Simulation summary

Au₄In₃Sn (space group No. 25) (+3% (010) biaxial strain, out-of-plane dimension fixed) was studied in PBE, where its computed band gap equals 0.0 eV. Within HSE06@PBE, HfSn₃Se₈ (space group No. 164) ((0001) plane strained biaxially by -3.6%) (remark: doubtful: the step to a band edge, which was taken from another method's bands, may not hold here) is found to have a computed band gap of 0.5 eV. Within PBEsol, W3ReS8 (space group P-6m2) is found to have a computed band gap of 0.0 eV. Within HSE03, Zn₃SeTe₂ (space group No. 44) is found to have a computed band gap of 1.7 eV. In experiments on MgGeN2 (Pna21), the band gap is 4.28 eV (film, optical transmittance). Within GW (G0W0 from PBE), MgGeN₂ (space group No. 160) is found to have a computed band gap of 1.3 eV. W₄Mo₂Ir₃Ag₃ (space group No. 6) (-3% (001) biaxial strain, out-of-plane dimension fixed) was studied in r2SCAN, where its computed band gap equals 0.0 eV. VP₂O₇ (space group No. 4) ((100) plane strained biaxially by +2.4%) was studied in HSE06, where its computed band gap equals 2.8 eV. Ga₂AlBAs₄ (space group No. 6) was studied in PBEsol0, where its computed band gap equals 1.8 eV. Experimentally, unstrained Ba2TiZrO6 (alloy, Pm-3m) has a band gap of 3.3 eV (diffuse reflectance). Within LDA+U, Ba₂TiZrO₆ (space group No. 123) (lattice parameters set to Pb₂TiZrO₆ values) is found to have a computed band gap of 2.5 eV. Ge3Si3N8 (space group Pm) (+3% uniaxial strain along [100], other dimensions held) was studied in HSE06@PBE, where its computed band gap equals 4.2 eV. As measured, CsGeI3 (phase not stated) has a band gap of 1.6 eV (298 K, direct, p-type, approximate). Within PBE, cubic CsGeI3 (space group Pm-3m) (on the lattice of RbGeI3) is found to have a computed band gap of 0.3 eV. Within optB88-vdW+U, HfTi2SiO8 (space group Pmmm) is found to have a computed band gap of 1.7 eV. Within HSE06@PBE, a freestanding sheet of Bi₂Se₂Te is found to have a computed band gap of 1.7 eV. CdZnS₂ (space group No. 8) (+1.8% shear deformation between [100] and [010]) was studied in PBE, where its computed band gap equals 1.5 eV. Within PBEsol, Ca2Ni6P5 (space group I4/mmm) (+3% uniaxial strain along [001]) is found to have a computed band gap of 0.0 eV. Sc₄Al₃N₇ (space group No. 166) (R3̄m ordering, 29% unlike pairs) was studied in LDA, where its computed band gap equals 0.3 eV.